Computed values

crystal & symmetry & system & theory & result & lab value \\
\hline
S & Pbam & +2% uniaxial strain along [001], other dimensions held & r2SCAN+rVV10 & density of states within about 0.2 eV of the Fermi level 0.483 states/eV per atom; mean Fermi velocity 7.432 10⁵ m/s & - \\
GaSe & - & sheet & DFT-PBEsol & calculated smallest direct gap 2.208 eV & - \\
Ag2CuAl9 & P4/mmm & - & PET-OMat-S (machine-learned potential) & volume 16 Å³/atom & - \\
ordered ZnS0.25Se0.25Te0.5 & P3m1 & - & Stillinger-Weber (force field) & shear modulus (Hill average) 34.13 GPa; Young's modulus (Hill average) 90.40 GPa; elastic constant C11 153.0 GPa; elastic constant C12 75.23 GPa; elastic constant C13 53.08 GPa; elastic constant C33 117.1 GPa & - \\
E-phase TiNiSi & - & -1.5% biaxial strain in the (100) plane & DFT-PBE & volume 13 Å³/atom & unstrained TiNiSi (Pnma): volume 13.19 Å³/atom (diffraction) \\
GaInO3 & R3c & +3% biaxial strain in the (0001) plane & CHGNet 0.3.0+D3(BJ) (machine-learned potential) & energy relative to the unstrained cell 19.24 meV/atom; mean in-plane stress, positive in tension 9.063 GPa & - \\
Sc$_3$AlN$_4$ & Pm & -3% biaxial strain in the (010) plane & revPBE & calculated smallest direct gap 1.509 eV & - \\
8H-SiC & P6$_3$mc & +3% biaxial strain in the (0001) plane & DFT-PBEsol & lowest optical phonon at the zone centre (negative if imaginary) 109.3 cm⁻¹; mean electronic relative permittivity 7.336 & unstrained SiC (3C, F-43m): electronic permittivity 6.52 (index squared extrapolated to zero photon energy, refractive index extrapolation) \\